Simulation summary

Within r²SCAN, Na2Ti5Se8 (space group C2/m) is found to have an energy by which FM order is favored over the best competing order of 8 meV per magnetic atom.
Within r²SCAN, Ca5 P4 V1 (space group No. 156) is found to have a calculated density of 2.31 g/cm3, an energy relative to the most stable decomposition products of 229 meV per atom and an E_coh of 3.90 eV atom⁻¹.
Within HSE, B4 O7 Sr1 (space group No. 5) is found to have a computed band gap E_g of 9.09 eV. As measured, B4 O7 Sr1 (orthorhombic Pmn21) has an optical gap of 10.33 eV (optical absorption edge).
Within r²SCAN, the (112) surface of tetragonal CsN3 (space group I4/mcm) is found to have an IP of 4.63 eV.
C1 Cu1 Sr1 (space group No. 12) was studied in r²SCAN, where its volume equals 20.6 Å^3/atom.
VSe (space group P63/mmc) was studied in r2SCAN+rVV10, where its largest atomic magnetic moment equals 2.36 Bohr magnetons, its saturation magnetisation μ_0M_s equals 0.00 T and its energy by which FM order is favored over the best competing order equals -255.4 meV per magnetic atom.
Ba1 O4 Ru1 (space group No. 14) was studied in HSE, where its computed band gap E_g equals 2.50 eV.
Within r²SCAN, the (211) surface of Co7 Rh1 (space group No. 225) is found to have a surface energy of 2.52 J/m2.
Mg1 Nb2 O4 (space group No. 58) (spin-unpolarized) was studied in r²SCAN, where its volume equals 11.2 Å^3/atom.
Within r2SCAN+DMFT at 600 K with a fixed double counting, Fe2 Ge4 Ru6 Ta1 Ti3 (space group No. 166) (double counting: fixed, bands: r2scan, kelvin: 600) is found to have a share of the density of states projected onto magnetic ions at the poorer gap edge in dynamical mean-field theory (0 if there is no gap or a wide band sets it) of 0.00 %.
Within r²SCAN, the (001) surface of Au1 Pd1 (space group No. 141) is found to have an electron work function of 5.30 eV.
Within G0W0@HSE06 with spin-orbit coupling, Ga2 Sn1 Te1 (space group No. 160) (start: HSE06) is found to have a G₀W₀ margin of the topological class of 0.13 eV.
Within r²SCAN, Ba2 Ge1 O6 Sn1 (space group No. 14) is found to have a ΔH_f of -2.44 eV atom⁻¹.
InGe2 (space group P-3m1) was studied in r²SCAN, where its net spin moment equals 0.00 μB per atom.
Within r2SCAN+U, Ac1 Co1 O3 (space group No. 221) is found to have a net spin moment of 0.40 μB per atom.
Within r2SCAN+U, K2Mn7Fe4O20(OH)2 (space group P1) is found to have a ΔH_f of -1.77 eV atom⁻¹.
Within r2SCANh, Na2 O4 U1 (space group No. 227) is found to have a computed E_g^dir of 2.39 eV, a bandgap calculated with spin–orbit coupling (SOC) of 2.14 eV, a calculated density of 5.50 g/cm3 and an energy relative to the most stable decomposition products of 401 meV per atom. As measured, Na2 O4 U1 (orthorhombic, Fmmm) has a density of 5.51 g/cm³.
Within r²SCAN, Au1 B1 O2 (space group No. 14) is found to have a net spin moment of 0.00 μB per atom.
Fe7 Re1 Ti8 (space group No. 221) was studied in r²SCAN, where its K_0 equals 209 GPa.
Within r2SCAN+DMFT at 600 K, O6 Os2 Ru1 (space group No. 58) is found to have a share of the density of states projected onto magnetic ions at the poorer gap edge in dynamical mean-field theory (0 if there is no gap or a wide band sets it) of 0.00 % and a quasiparticle residue from DMFT of 0.94.
cubic perovskite SrCoO₃ (double counting: following, bands: r2scan, kelvin: 600) was studied in r2SCAN+DMFT at 600 K, where its share of the density of states projected onto magnetic ions at the poorer gap edge in dynamical mean-field theory (0 if there is no gap or a wide band sets it) equals 0.00 %.
Within r2SCAN+rVV10, Au2 Ir1 Se6 W1 (space group No. 12) is found to have a ΔH_f of -0.22 eV atom⁻¹.
In5 O4 Sc1 (space group No. 10) was studied in r²SCAN, where its volume equals 17.6 Å^3/atom.
H1 N1 O3 Si2 (space group No. 144) was studied in r2SCAN+rVV10, where its net spin moment equals 0.00 μB per atom.